DFT results

At the r²SCAN+rVV10 level, rhombohedral Ge3Te2Cl2 [R-3m] shows a ρ of 4.97 g/cm^3 and an atomization energy per atom of 3.17 eV per atom. At the r²SCAN level, tetragonal SrIrSb [I41md] shows a formation energy from the elements of -0.68 eV per atom. At the r²SCAN+rVV10 level, tetragonal IrPtBe3 [I4mm] shows a ρ of 13.19 g/cm^3, a decomposition energy ΔEd (compound minus competing phases) of 1 meV atom⁻¹, an atomization energy per atom of 5.74 eV per atom and a density of states at the Fermi level of 0.13 per eV per atom. At the LDA level, cotunnite-type SrCl2 [Pnma] shows a TD-DFT optical penetration depth δp at λ = 30.4 nm of 45.3 nm, a TD-DFT optical penetration depth δp at λ = 58.4 nm of 10.9 nm, a reflectivity at 30.4 nm (TDDFT) of 0.83 %, a reflectivity at 58.4 nm (TDDFT) of 5.3 % and a 1/e absorption depth at 30.4 nm normalised to that at 58.4 nm of 4.1. According to r²SCAN, rhombohedral ZnAl2S4 [R-3m] (gap: HSE06, wavelength: 589, thickness: 500) has a computed Kane parameter Ep for the transition across the lowest direct bandgap of 0.00 eV. According to HSE06, cubic Cu3SbS4 [P-43m] has an atomic volume of 24.1 Å³/atom. Measurements on Cu3SbS4 (I-42m) find a volume of 19.55 Å³/atom (diffraction). According to r²SCAN+rVV10, hexagonal SrPtH [P63/mmc] has an atomic volume of 18.6 Å³/atom. At the the Bethe-Salpeter equation (on r²SCAN's bands) level, monoclinic KBiO2 [C2/c] (gap: HSE06) shows a S1 exciton binding energy (BSE) of 0.392 eV, an energy of the first non-dark singlet exciton relative to the lowest singlet of 354 meV and an E(S1) − E(T1) of 112.3 meV.